Computed values

| formula | symmetry | functional | remark | result | experimental value |
|---|---|---|---|---|---|
| NiCoF<sub>6</sub> | P2<sub>1</sub>/c, no. 14 | r2SCAN+U | - | formation energy from the elements -1.97 eV atom⁻¹ | - |
| AgFeSe<sub>2</sub> | Pc, no. 7 | r2SCAN+rVV10 | - | magnetic moment 0.00 μ_B/atom | - |
| platinum difluoride | Pbca, no. 61 | r2SCAN meta-GGA | - | formation energy from the elements -0.88 eV atom⁻¹ | - |
| Tl<sub>3</sub>Fe<sub>2</sub>Mo<sub>2</sub>O<sub>13</sub> | P312, no. 149 | the learned potential PET-OMATPES, at its own relaxed structure and not DFT's | - | MLIP-relaxed volume 14.15 Å³/atom; ML-potential energy of formation for structures optimised with the same potential -1.425 eV atom⁻¹; machine-learned force field energy above the hull of competing phases at MLFF-optimised geometries 114 meV per atom | - |
| SrPbMnO<sub>4</sub> | I4mm, no. 107 | r2SCAN+rVV10 | - | largest atomic magnetic moment 2.41 μB; saturation magnetic polarisation J<sub>s</sub> 0.00 T; energy of the lowest non-ferromagnetic order relative to the ferromagnetic state -41.7 meV per magnetic atom | - |
| TiRuAs | Pnma, no. 62 | r2SCAN meta-GGA | - | spin polarization of the current (negative for minority spin) 0.0 % | - |
| antimony oxysulfide | Pmmn, no. 59 | r2SCAN+D4 | - | mean atomic volume 24.2 Å³/atom | Sb2OS2 (P-1): volume 21.36 Å³/atom (diffraction) |
| CsMgScTeSe<sub>2</sub> | Cmcm, no. 63 | r2SCAN+rVV10 | - | calculated E<sub>g</sub> 1.68 eV | - |
| Y<sub>5</sub>Co<sub>2</sub> | C2/c, no. 15 | DFT (PBE) | - | mean atomic volume 25.1 Å³/atom | - |
| Rb<sub>2</sub>Pt<sub>3</sub>Te<sub>4</sub> | Fmmm, no. 69 | HSE06 hybrid DFT | - | calculated E<sub>g</sub> 1.39 eV | - |
| YCuSb<sub>2</sub> | P4/nmm, no. 129 | r2SCAN meta-GGA | - | mean atomic volume 22.9 Å³/atom | - |
| Tm2NiAs2 | P63/mmc | DFT (PBE) | - | shear elastic modulus 48 GPa; Young's modulus (Y) 125 GPa | - |
| SrLaTiMoO6 | I-4 | r2SCAN meta-GGA | - | magnetic moment 0.00 μ_B/atom | - |
| cobalt diiodide | Pna2<sub>1</sub>, no. 33 | r2SCAN+U+rVV10 | - | largest atomic magnetic moment 2.57 μB; saturation magnetic polarisation J<sub>s</sub> 0.00 T; energy of the lowest non-ferromagnetic order relative to the ferromagnetic state -32 meV per magnetic atom | - |
| Tl<sub>3</sub>GaF<sub>6</sub> | P2<sub>1</sub>/c, no. 14 | DFT (PBE) | - | mean atomic volume 19.3 Å³/atom | - |
| RbFeTe2 | C2/c | r2SCAN+rVV10 | - | formation energy from the elements -0.63 eV atom⁻¹ | - |
| YRu<sub>2</sub>As<sub>2</sub> | I4/mmm, no. 139 | r2SCAN meta-GGA | - | magnetic moment 0.00 μ_B/atom | - |
| Li<sub>5</sub>GaSe<sub>4</sub> | P-42m, no. 111 | HSEsol | - | calculated E<sub>g</sub> 2.99 eV | Li5GaSe4 (monoclinic Li5GaS4-type, P21/m): band gap 3.2 eV (powder, diffuse reflectance spectroscopy) |
| Ca<sub>3</sub>PtI<sub>4</sub> | P-3m1, no. 164 | HSE06 hybrid DFT | - | calculated lowest direct bandgap 2.35 eV | - |
| Fe<sub>2</sub>VO<sub>5</sub> | Cmc2<sub>1</sub>, no. 36 | r2SCAN+U | - | transport spin polarization for the optimal current direction 0.0 %; largest altermagnetic splitting between spin-up and spin-down bands 0.00 eV; avg. altermagnetic splitting ΔE<sub>avg</sub> 0.000 eV; energy of the lowest non-altermagnetic order relative to the lowest altermagnetic order -58.5 meV per magnetic atom | - |
| KFe<sub>2</sub>O<sub>3</sub> | P2<sub>1</sub>/m, no. 11 | r2SCAN+U | the magnetic order is undecided | largest atomic magnetic moment 3.92 μB; saturation magnetic polarisation J<sub>s</sub> 0.16 T; energy of the lowest non-ferromagnetic order relative to the ferromagnetic state -58.4 meV per magnetic atom | - |
| TlPdF<sub>3</sub> | Pm-3m, no. 221 | r2SCAN meta-GGA | - | mass per unit volume 7.68 g/cc; ΔE vs. competing phases -45 meV per atom; energy of cohesion 3.44 eV atom⁻¹ | density 7.67 g/cm³ (perovskite, X-ray) |
| Mn<sub>3</sub>Br<sub>5</sub> | Pm, no. 6 | r2SCAN+U | - | formation energy from the elements -1.10 eV atom⁻¹ | - |
| LuBe2CN | P3m1 | G0W0@r2SCAN (with r2SCAN's spin-orbit coupling added) | - | calculated G0W0+SOC direct band gap 2.45 eV; calculated offset of the smallest direct gap above the band gap in G0W0 with SOC 0.98 eV | - |